crystal  symmetry  functional  average volume per atom [A^3/atom]  experiment
rhombohedral Ga$_3$O$_3$(AsO$_4$)  R3m  r²SCAN+rVV10  12  -
tetragonal Hf$_3$Rh  I-42m  r²SCAN  20  -
trigonal MgZnSeS  P3m1  r²SCAN+rVV10  23  -
Rb2GeS3  C2/m  r²SCAN+rVV10  30  volume = 30.40 Å³/atom (296 K, diffraction)